DFT results

1. Cu2O2Sr [I4_1/amd]: PBE heat of formation -1.37 eV atom⁻¹
2. α-quartz-type gallium arsenate [P3_121]: r2SCAN0 bulk modulus K 37 GPa
3. chalcopyrite lithium indium telluride [I-42d]: optB86b-vdW heat of formation -0.59 eV atom⁻¹
4. KSi2P3 [C2/c]: r2SCAN+D4 mean atomic volume 22.3 Å³ per atom; vs experiment: volume = 22.44 Å³/atom (296 K, diffraction)